NaAuCl4 (P21/c): theory against experiment

Volume. Calculations give 22.99 Å³/atom with PET-OMAD-S+D3(BJ) (machine-learned potential) and 25.32 Å³/atom with DFT (PBEsol). Experiment gives 26.29 Å³/atom (diffraction).